| crystal | symmetry | lab value | functional | remark | formation energy [eV per atom] |
|---|---|---|---|---|---|
| KLaTi2O6 | Fm-3m | - | SevenNet-l3i5 (machine-learned potential) | - | -3.00 |
| Mg2Cd2Zn3Te7 | R3m | - | SevenNet-0+D3(BJ) (machine-learned potential) | - | -0.50 |
| Ni2MgGe | Fm-3m | - | MACE-MPA-0 (machine-learned potential) | - | -0.29 |
| Mg3SSeTe | P3m1 | - | PET-OMat-S (machine-learned potential) | - | -1.14 |
| Sn3TeSSe4 | Cm | - | PET-OMat-S (machine-learned potential) | doubtful: it relaxed to a cell whose proportions differ from the given one's by over 8% | -0.30 |
| NaAsSeTe | P3m1 | - | PET-OMAD-S+D3(BJ) (machine-learned potential) | - | -0.10 |
| orthorhombic NiGe | Pnma | - | PBEsol | - | -0.38 |
| B2 RuTi | Pm-3m | formation enthalpy -154 kJ/mol (calorimetry) | PBE | - | -0.75 |
| Be2Zn3SeTe4 | Imm2 | - | PET-MAD-S 1.6 (machine-learned potential) | - | -0.58 |
| TiZr2NbSi8 | Pmm2 | - | r2SCAN | - | -0.55 |
| ordered Ga0.5In0.5As | C2/m | - | PBEsol | doubtful: it includes the strain energy of another functional's geometry | -0.03 |
| HfTaPtZn | P4mm | - | PET-MAD-S 1.6 (machine-learned potential) | - | -0.35 |
| Pb3Sn2ZnS6 | P4mm | - | r2SCAN | - | -0.54 |
| LaLu3S4 | Pm-3m | - | SevenNet-0 (machine-learned potential) | - | -1.90 |
| LaSbFe2O6 | R32 | - | PBEsol | - | -1.83 |
| PbSnAs2 | R3m | - | PBEsol | - | 0.14 |